cubic Laves phase CeAl2; revPBE; spin moment of Ce 0.78 μB; vs experimental value: ordered moment 0.8 μB (for Ce, approximate amplitude of sinusoidally modulated moment (spin density wave))
Ce3Ga3Ge2O10S3 (P-62c, No. 190); revPBE; spin moment of Ce 0.94 μB
Tl2CeP2S7 (P21/c, No. 14); MS2; spin moment of Ce 0.99 μB
Ce15B8N25 (R-3c, No. 167); r2SCAN+D4; spin moment of Ce 0.60 μB
CeMoO4Cl (Pc); RPBE; spin moment of Ce 0.91 μB; spin moment of Mo 0.02 μB
Ce2O3 (P-3m1); optB88-vdW; spin moment of Ce 0.83 μB
MgCu2-type CePt2; r2SCAN+D3; spin moment of Ce 1.00 μB
monazite-type CePO4; vdW-DF3-opt2; spin moment of Ce 0.94 μB
CeCoIn5 (P4/mmm, No. 123); revPBE+D3; spin moment of Ce 0.68 μB; spin moment of Co 0.01 μB
Ce3Al (P63/mmc); revPBE+D3; spin moment of Ce 0.00 μB
CeSn3 (Pm-3m, No. 221); vdW-DF-cx; spin moment of Ce 0.48 μB
CeRu2Si2 (I4/mmm); OFR2; spin moment of Ce 0.00 μB
CeCo3B2 (P6/mmm, No. 191); RPBE; spin moment of Ce 0.00 μB; spin moment of Co 0.00 μB
CeTe3 (Cmcm); PBEsol; spin moment of Ce 0.61 μB
CsCeCdSe3 (Cmcm); r2SCAN; spin moment of Ce 1.02 μB
CeRu4P12 (Im-3); r2SCAN0; spin moment of Ce 0.96 μB
CeNiC2 (Amm2); HSE06+D3; spin moment of Ce 0.99 μB; vs experimental value: ordered moment 0.25 μB (orthorhombic CeNiC2 type, for Ce, neutron diffraction)
CeB4 (P4/mbm, No. 127); HSE06+D3; spin moment of Ce 0.88 μB
CeVO4 (I41/amd, No. 141); r2SCAN+rVV10; spin moment of Ce 0.84 μB
Ce3Pd3Bi4 (I-43d); r2SCAN+D3; spin moment of Ce 0.89 μB
tetragonal CeC2 (I4/mmm); vdW-DF2; spin moment of Ce 0.82 μB; vs experimental value: ordered moment 1.74 μB (tetragonal, for Ce, 4.2 K)
NaCl-type CeN; B3LYP; spin moment of Ce 0.93 μB
Ce7Ni3 (P63mc); vdW-DF3-opt2; spin moment of Ce 0.00 μB
CeOs4P12 (Im-3, No. 204); r2SCAN; spin moment of Ce 0.56 μB
CeB6 (Pm-3m, No. 221); revTPSS; spin moment of Ce 0.77 μB; vs experimental value: ordered moment 0.7 μB (CaB6 type, for Ce, 1.3 K)
CeCu2Si2 (I4/mmm, No. 139); B3LYP; spin moment of Ce 0.98 μB; vs experimental value: ordered moment 0.1 μB (ThCr2Si2 type, for Ce, A-type, slight Si excess, spin-density wave, approximate)
CeIn3 (Pm-3m, No. 221); PBE; spin moment of Ce 0.80 μB; vs experimental value: ordered moment 0.5 μB (for Ce)
CeRhIn5 (P4/mmm, No. 123); BLYP; spin moment of Ce 0.91 μB; vs experimental value: ordered moment 0.75 μB (for Ce)
rock salt CeS; BLYP; spin moment of Ce 0.86 μB; vs experimental value: ordered moment 0.57 μB (for Ce)
C15 Laves phase CeIr2; HSEsol; spin moment of Ce 0.99 μB
CePt (Cmcm, No. 63); PBE; spin moment of Ce 0.51 μB
CeWO4Cl (Pc, No. 7); PBE0; spin moment of Ce 0.95 μB